Calculated properties

Within LDA, Y₃In₅N₈ (space group Cmm2, No. 35) is found to have a density ρ of 7.656 g/cm^3, an average nearest-neighbor distance of 2.312 Å, an a-axis lattice constant of 6.657 Å, a b of 9.471 Å, a unit cell dimension c of 6.556 Å and an average nearest-neighbor distance at the 6-coordinate In site of 2.337 Å.
Within PBE, Zr₆Co₁₆Si₇ G phase is found to have a maximum local spin moment of 0.000 Bohr magnetons.
Mg₂GeSiO₆ (space group R3, No. 146) (+2% biaxial strain in the (0001) plane, other dimensions held) was studied in HSE06@PBE, where its calculated direct band gap equals 5.999 eV.
WSTe (space group Pm, No. 6) (-2% uniaxial strain along [010]) was studied in r2SCAN, where its calculated bandgap equals 0.00 eV.
Within PET-OMat-S (machine-learned potential), cubic calcium titanium oxide is found to have an atomic volume of 11.8 A^3/atom. Experiment gives CaTiO3 (Pnma) a volume of 11.18 Å³/atom (298 K, diffraction).
Within HSE06@PBE, zinc germanium dinitride (space group R3̄m, No. 166) is found to have a calculated direct band gap of 2.200 eV. In experiments on ZnGeN2 (Pna21), the band gap is 3.3 eV (approximate value).
In₃Ga₅N₈ (space group Pm, No. 6) was studied in PW91, where its atomic volume equals 13.5 A^3/atom.
Within LDA, VCoSi (space group F4̄3m, No. 216) (+2% biaxial strain in the (001) plane) is found to have a strain energy per atom of 11.96 meV/atom and an average in-plane stress (tensile positive) of 7.480 GPa.
Within PBEsol, Cd₂BiCl (space group P6̄m2, No. 187) is found to have a ΔEf of -0.23 eV per atom.
BaHfN2 (space group R3m) (+2.4% biaxial strain in the (0001) plane) was studied in r2SCAN, where its atomic volume equals 20.5 A^3/atom.
Within LDA, ZrReS₄ (space group P6̄m2, No. 187) (remark: doubtful) is found to have a net magnetic moment μ of 0.00 μ_B/atom.
BaCo₂As₂ (space group I4/mmm, No. 139) (+1.5% biaxial strain in the (001) plane) was studied in PBE, where its net magnetic moment μ equals 0.15 μ_B/atom.
Within PBE, NbSiC₂ (space group P4̄m2, No. 115) (Pm order with 67% unlike pairs) is found to have an atomic volume of 12.5 A^3/atom.
KScHf₂O₆ (space group Amm2, No. 38) was studied in r2SCAN+rVV10 (remark: doubtful: it includes the strain energy of another functional's geometry), where its ΔEf equals -3.50 eV per atom.
Within PBE, Mg3CdZn2Se6 (space group P3m1) (+1.12% shear strain between [1-100] and [0001]) is found to have a harmonic mean of the directional hole effective masses of 0.451 m_e, a strain energy per atom of 0.159 meV/atom and a shear stress τ of 0.170 GPa.
Al₄Se₃S (space group P3m1, No. 156) was studied in PBEsol+D3 (remark: without LO-TO splitting), where its ω_max(Γ) equals 483 cm^-1.
Within LDA, indium metal (space group I4/mmm, No. 139) is found to have a near-Fermi-level density of states (DOS, window half-width ≈ 0.2 eV) of 0.462 states/eV per atom, an elastic modulus C11 of 47.24 GPa, an elastic modulus C12 of 49.51 GPa, an elastic modulus C13 of 48.82 GPa, an elastic modulus C33 of 47.25 GPa and an elastic modulus C44 of 10.77 GPa. Experiment gives In (I4/mmm) a C11 of 45.35 GPa (tetragonal, single crystal, 300 K, adiabatic), a C12 of 39.5 GPa (single crystal, 293 K), a C13 of 40.5 GPa (single crystal, 293 K), a C33 of 44.4 GPa (single crystal, 293 K) and a C44 of 6.6 GPa (tetragonal).
Within PBE, Co₂NiIn (space group I4/mmm, No. 139) (+2.4% biaxial strain in the (001) plane, other dimensions held) is found to have a net magnetic moment μ of 0.83 μ_B/atom.
copper(I) orthovanadate (space group I4̄2m, No. 121) (at 2 GPa) was studied in PBE, where its a-axis lattice constant equals 4.567 Å, its unit cell dimension c equals 8.998 Å, its density ρ equals 5.407 g/cm^3, its average nearest-neighbor distance equals 1.874 Å, its min. O–1NN distance equals 1.775 Å and its longest O–neighbour distance in the first coordination sphere equals 1.775 Å.
Zn₂PBr (space group R3̄m, No. 166) was studied in PBE, where its near-Fermi-level density of states (DOS, window half-width ≈ 0.2 eV) equals 0.173 states/eV per atom and its mean magnitude of the group velocity on the Fermi surface equals 6.328 10⁵ m/s.
molybdenum monocarbide (space group P6₃/mmc, No. 194) was studied in MACE-MPA-0 (machine-learned potential), where its atomic volume equals 10.3 A^3/atom.
Within r2SCAN, Hg2O (space group Pn-3m) (remark: doubtful) is found to have a near-Fermi-level density of states (DOS, window half-width ≈ 0.2 eV) of 0.227 states/eV per atom.
LaZnSbO (space group P4/nmm, No. 129) was studied in SevenNet-0+D3(BJ) (machine-learned potential), where its VRH shear modulus G equals 23.23 GPa, its Young's modulus (Voigt–Reuss–Hill average) equals 61.65 GPa, its elastic modulus C11 equals 116.5 GPa, its elastic modulus C12 equals 61.71 GPa, its elastic modulus C13 equals 46.88 GPa and its elastic modulus C33 equals 53.12 GPa.
Within LDA, half-Heusler MgNiBi (at 2 GPa) is found to have an atomic volume of 18.8 A^3/atom.
RbAgF₃ (space group Pm3̄m, No. 221) (+1% uniaxial strain along [111], other dimensions held) was studied in PBEsol, where its near-Fermi-level density of states (DOS, window half-width ≈ 0.2 eV) equals 0.276 states/eV per atom, its strain energy per atom equals 0.123 meV/atom and its uniaxial tensile stress (negative in compression) equals 0.863 GPa.
Within PBE+D3(BJ), CdI2-type tin(IV) selenide is found to have a density ρ of 5.989 g/cm^3, an average nearest-neighbor distance of 2.730 Å, an a-axis lattice constant of 3.840 Å, a unit cell dimension c of 6.007 Å and an average nearest-neighbor distance at the 6-coordinate Sn site of 2.730 Å. In experiments on it, the density is 6.01 g/cm³ (trigonal) and a = 3.808, c = 6.129 Å (powder X-ray diffraction).
BaHgO₂ (space group R3̄m, No. 166) was studied in PBE+D3(BJ), where its VRH shear modulus G equals 11.31 GPa, its Young's modulus (Voigt–Reuss–Hill average) equals 31.46 GPa, its elastic modulus C11 equals 60.36 GPa, its elastic modulus C12 equals 27.62 GPa and its elastic modulus C13 equals 39.14 GPa.
ScTiN₂ (space group P4/mmm, No. 123) (at 10 GPa) was studied in PBEsol (remark: without LO-TO splitting), where its ω_max(Γ) equals 641 cm^-1.
Nb₅MoN₆ (space group P6̄m2, No. 187) (-1.6% biaxial strain in the (0001) plane) was studied in PBEsol, where its atomic volume equals 10.3 A^3/atom.
MgNiO₂ (space group C2/m, No. 12) was studied in HSEsol (remark: not the ground state), where its maximum local spin moment equals 1.699 Bohr magnetons.
FeCo₂Ni (space group P4/mmm, No. 123) (+1% uniaxial strain along [100]) was studied in PBE, where its calculated bandgap equals 0.00 eV.
Within SCAN, TiVO₄ (space group Cmmm, No. 65) is found to have a net magnetic moment μ of 0.17 μ_B/atom.